Within HSEsol+SOC, NbPdSi in Pnma (-1.2% isotropic strain within the (010) plane) is found to have a calculated band gap of 0.0 eV.

CaSc2In4 in I4/mmm was studied in r2SCAN, where its elastic constant C33 equals 85.94 GPa, its elastic constant C44 equals 32.35 GPa, its Poisson's ratio (Hill average) equals 0.262, its longitudinal speed of sound in a polycrystal equals 4.276 km/s, its transverse speed of sound in a polycrystal equals 2.428 km/s and its elastic Debye temperature equals 275.6 K.

Within r2SCAN, Ba2AgAuIn in Imm2 is found to have a volume of 31 Å³/atom.

Ba2WO5 in Pnma was studied in r2SCAN (remark: doubtful), where its mean electron mass equals 1.29 m_e.

SrTiF6 in R-3m was studied in LDA, where its volume equals 12 Å³/atom.

Within PBEsol, BaGeAs2O8 in C2/m is found to have a shear modulus (Hill average) of 42.27 GPa, a Young's modulus (Hill average) of 104.2 GPa, a Poisson's ratio (Hill average) of 0.233, a longitudinal speed of sound in a polycrystal of 5.029 km/s and a transverse speed of sound in a polycrystal of 2.967 km/s.

Sr3In2O4Te2 in R-3m (external pressure of 4.5 GPa) was studied in rVV10, where its density of states within about 0.4 eV of the Fermi level equals 0.277 states/eV per atom.

BC8 Si (+1.5% [110] uniaxial strain) was studied in LDA, where its volume equals 18 Å³/atom. Measurements on unstrained Si (Ia-3) find a volume of 18.26 Å³/atom (diffraction).

Cs5CoSeO2 in P4/mmm was studied in DD-r2SCANH, where its calculated band gap equals 2.4 eV.

TiWCoAl6 in P2 was studied in r2SCAN, where its energy of formation equals -0.2 eV/atom.

Within mTASK, ordered Pd5AuSe0.5S0.5 in I4/mmm (+2% [001] uniaxial strain) is found to have a density of states within about 0.4 eV of the Fermi level of 0.568 states/eV per atom.

Mo2FeGaN in P4/mmm (on the lattice of Cr2FeGaN) was studied in HSE06, where its density of states within about 0.2 eV of the Fermi level equals 0.422 states/eV per atom, its spin polarisation near the Fermi level equals -22.88 % and its largest spin moment on one atom equals 2.827 μB.

Within r2SCAN+rVV10, HfRe2S3Se2Te in Cm (-1.6% biaxial strain in the (001) plane) (remark: doubtful) is found to have a mean electron mass of 1.29 m_e.

Within PBEsol, NaH in P6_3/mmc is found to have a density of 1.228 g/cm³, a mean distance to the nearest neighbour of 2.274 Å, a lattice constant a of 3.939 Å, a lattice constant c of 4.828 Å and a mean distance from the Na site to its 4 nearest neighbours of 2.309 Å. In experiments on NaH (rock-salt, Fm-3m), the density is 1.396 g/cm³.

SnH3Br in Cmc21 was studied in r2SCAN-L (remark: doubtful: it includes the strain energy of another functional's geometry), where its energy of formation equals -0.1 eV/atom.

TbMnSb2 in P4/nmm (+2.4% equibiaxial strain in (001), other strain components zero) was studied in PBEsol, where its density of states within about 0.2 eV of the Fermi level equals 2.298 states/eV per atom, its spin polarisation near the Fermi level equals -65.23 %, its largest spin moment on one atom equals 5.787 μB, its energy relative to the unstrained cell equals 12.65 meV/atom and its mean in-plane stress, positive in tension equals 3.544 GPa.

Within PBEsol, RhLiZnGa in Pm (+2.25% uniaxial strain along [001]) is found to have a calculated band gap of 0.0 eV.

Within LDA, FePt3 in I4/mmm (-0.75% isotropic strain within the (001) plane) is found to have a volume of 14 Å³/atom. Measurements on unstrained FePt3 (Pm-3m) find a volume of 14.42 Å³/atom (diffraction).

Within r2SCAN, PtCu3 in Pm-3m (-3% [110] uniaxial strain) is found to have a density of 12.93 g/cm³, a mean distance to the nearest neighbour of 2.527 Å, a shortest distance from Cu to its first shell of neighbours of 2.527 Å, a longest distance from Cu to its first shell of neighbours of 2.614 Å and a mean transverse strain of 1.045 %.

MgInSnSb in P4mm was studied in LDA, where its calculated band gap equals 0.0 eV.

Within QSGW, La2ScAlO6 in R-3 is found to have a calculated band gap of 7.3 eV.

Mg2Cd3ZnO6 in P2/m (-1% [010] uniaxial strain) was studied in SevenNet-l3i5 (machine-learned potential), where its volume equals 12 Å³/atom.

Within r2SCAN, PtPdSn4 in P4/mmm is found to have a volume of 23 Å³/atom.

Ti4ZrFe5 in P4/mmm (on the lattice of Hf4ZrFe5) was studied in r2SCAN (remark: doubtful), where its density of states within about 0.2 eV of the Fermi level equals 0.868 states/eV per atom, its spin polarisation near the Fermi level equals -36.84 % and its largest spin moment on one atom equals 2.655 μB.